Simulation summary

CuAgIrCo (space group Pmm2, #25) by r2SCAN+rVV10 → volume 13.6 Å³/atom
Sn2ZnIn2Mg (space group Ibam, #72) by DFT (PBEsol) → energy of formation -0.01 eV/atom
ordered Sn0.5Ge0.5P (space group I-42d, #122) by hybrid DFT (HSE06) → theoretical band gap 0.00 eV
InSc3O (space group Pm-3m, #221), uniaxial [111] strain of +1% by SevenNet-0 (machine-learned potential) → energy relative to the unstrained cell 0.401 meV/atom, uniaxial stress, positive in tension 0.706 GPa
Pd3AuY2 (space group P4mm, #99) by DFT (r2SCAN) → lowest optical phonon at the zone centre (negative if imaginary) 52.77 cm⁻¹
ordered Sn0.5Ge1.5C3 (space group I-4m2, #119) by PET-OMAD-S (machine-learned potential) → elastic constant C44 125.2 GPa, Poisson's ratio (Hill average) 0.240, Vickers hardness (empirical estimate) 16.73 GPa, longitudinal speed of sound in a polycrystal 7.355 km/s, transverse speed of sound in a polycrystal 4.301 km/s, elastic Debye temperature 632.2 K
AlV2TaNb2 (space group C2/m, #12), [001]–[010] shear strain: +4.5% by PET-MAD-S 1.6 (machine-learned potential) → energy relative to the unstrained cell 6.630 meV/atom, shear stress 2.815 GPa
AlB3NP3 (space group Pm, #6) by MACE-MPA-0 (machine-learned potential) → elastic Debye temperature 696.5 K
Mg3SeTe2 (space group P-3m1, #164) by DFT (r2SCAN) → bulk modulus 54 GPa
D022 Pd3Nb (space group I4/mmm, #139) by revTPSS → theoretical band gap 0.00 eV
Pd2Co (space group Immm, #71), +1.5% equibiaxial strain in (001) by PBEsol+DMFT → largest lasting moment of a d shell in the paramagnet 1.882 μB, largest instantaneous moment of a d shell 1.992 μB
2H-copper gallium oxide (space group P63/mmc, #194), uniaxial [0001] strain of +2% by MACE-MPA-0 (machine-learned potential) → volume 11.6 Å³/atom; vs observed: unstrained CuGaO2 (R-3m): volume = 11.32 Å³/atom (diffraction)
Sn2Mg2P3As (space group C2, #5) by DFT (PBEsol) → energy of formation -0.29 eV/atom
CuSrSeF (space group P4/nmm, #129), +0.75% equibiaxial strain in (001) by DFT-LDA → hole mass (harmonic mean over directions) 0.589 m_e
Zn4Au5Hf (space group P4/mmm, #123), +1% equibiaxial strain in (001) by DFT (PBEsol) → density of states within about 0.2 eV of the Fermi level 0.389 states/eV per atom, mean in-plane stress, positive in tension 0.894 GPa
LiSc2BiO6 (space group R3), -2.25% biaxial strain in the (0001) plane by DFT (PBEsol) → theoretical smallest direct gap 2.348 eV
RaMoF6 (space group R-3m) by DFT (PBEsol) → energy of formation -3.00 eV/atom
TaSn2LaO6 (space group Fm-3m, #225) by DFT-LDA → mean electron mass 0.26 m_e
Nb2TiS2Se4 (space group P3m1, #156) by vdW-DF3-opt1 → volume 21.1 Å³/atom
Pt2V2S6TeSe (space group P1, #1), spin-paired calculation by HSE06+D3(BJ) → energy relative to the ferromagnetic start 495.6 meV per V atom
ordered Si2Se2.5S0.5 (space group C2/m, #12) by DFT-LDA (remark: doubtful: it includes the strain energy of another functional's geometry) → energy of formation -0.25 eV/atom
SnNaAs (space group P63mc, #186) by DFT (r2SCAN) → mean electron mass 0.26 m_e
Au5Mo (space group P-62m, #189) by DFT (r2SCAN) → net moment 0.18 μB/atom
Mg2AgAlSe4 (space group I-42m) by DFT (r2SCAN) → lowest optical phonon at the zone centre (negative if imaginary) 45.57 cm⁻¹
In2CuAg2 (space group C2/m, #12) by DFT (PBEsol) → energy of formation 0.04 eV/atom
In2Ni3Pd2 (space group C2/m, #12), [100]–[010] shear strain: +1.5% by CHGNet 0.3.0 (machine-learned potential) → energy relative to the unstrained cell 0.425 meV/atom, shear stress 0.571 GPa
PtPd2Co2 (space group I4mm, #107), with the lattice vectors of Co2Pd2Ni by DFT-LDA → density of states within about 0.2 eV of the Fermi level 1.160 states/eV per atom, spin polarisation near the Fermi level -13.35 %, largest spin moment on one atom 1.693 μB, orbital moment of the most magnetic element 0.053 μB
CdHgMg2Se4 (space group P3m1, #156) by DFT (r2SCAN) → bulk modulus 50 GPa
Hf3S (space group P6322, #182) by DFT-LDA → bulk modulus 148 GPa
GaAl3P3As (space group P3m1) by MACE-MPA-0 (machine-learned potential) → bulk modulus 87 GPa
nitrous oxide (space group Pnma, #62), [001]–[100] shear strain: +1.12% by HSE06+D3 (remark: doubtful: the differences between the cells may be largely numerical noise or rounding) → mean electron mass 1.58 m_e
NiPd4Fe4 (space group I4/mmm, #139) by PBEsol+DMFT → largest lasting moment of a d shell in the paramagnet 2.586 μB, largest instantaneous moment of a d shell 2.804 μB